When hexagonal WN (tungsten mononitride) (space group P6̄2m) (fixed TaN cell) is calculated with rVV10, the computed band gap is 0.00 eV.
When monoclinic Ag2 Ga2 S3 Te1 (space group C2) (-1.5% (010) biaxial strain) is calculated with HSE, the lattice constant a is 12.00 Å, the lattice constant b is 5.945 Å, the lattice constant c is 5.956 Å, the density is 5.105 g/cm³, the mean distance to the nearest neighbour is 2.394 Å and the shortest distance from Ag to its first shell of neighbours is 2.545 Å.
We ran PET-OMAD-S (machine-learned potential) on tetragonal Al1 Sn3 Sr1 (space group I4mm) and found that its Poisson's ratio (Hill average) is 0.384, its longitudinal speed of sound in a polycrystal is 3.280 km/s, its transverse speed of sound in a polycrystal is 1.422 km/s and its elastic Debye temperature is 157.6 K.
We ran HSE06+D3(BJ) on hexagonal S1 Sn1 Te1 (space group P6₃mc) and found that its density of states within about 0.2 eV of the Fermi level is 0.103 states/eV per atom.
We ran MACE-MPA-0 (machine-learned potential) on tetragonal Cu1 Li2 Rb1 S2 (space group I4/mmm) (remark: without LO-TO splitting) and found that its highest zone-center phonon frequency is 417 cm-1.
When beta-beryllia (+1% uniaxial strain parallel to [110]) is calculated with HSE, the lattice constant a is 4.616 Å, the lattice constant c is 2.673 Å, the density is 2.917 g/cm³, the mean distance to the nearest neighbour is 1.614 Å, the shortest distance from Be to its first shell of neighbours is 1.611 Å and the longest distance from Be to its first shell of neighbours is 1.670 Å. As measured, unstrained BeO (P42/mnm) has a = 4.75, c = 2.47 Å (diffraction). As measured, unstrained BeO (beta, tetragonal, P42/mnm) has a density of 2.69 g/cm³.
When C11b Cr₂Al (space group I4/mmm) (-2% uniaxial strain parallel to [100]) is calculated with r²SCAN, the density of states within about 0.2 eV of the Fermi level is 0.782 states/eV per atom, the mean Fermi velocity is 3.016 10⁵ m/s, the energy relative to the unstrained cell is 5.037 meV/atom and the uniaxial stress, positive in tension is -6.667 GPa.
We ran GW (G₀W₀@r2SCAN) on monoclinic Ca1 F10 Sr1 Ti2 (space group C2) and found that its computed band gap is 4.83 eV.
We ran GGA-PBEsol on L10 TiIr and found that its lowest optical phonon at the zone centre (negative if imaginary) is 193.7 cm⁻¹.
We ran optB88-vdW on monoclinic Ge1 Se1 Sn1 Te1 (space group P2₁/m) (+1% uniaxial strain parallel to [010]) and found that its volume is 29.1 Å³/atom.
We ran SevenNet-0 (machine-learned potential) on monoclinic Ag2 Cd1 S1 Se3 Si1 (space group Cm) and found that its volume is 25.7 Å³/atom.
When tetragonal Ir1 Nb2 Pt5 (space group I4/mmm) is calculated with r²SCAN, the computed band gap is 0.00 eV.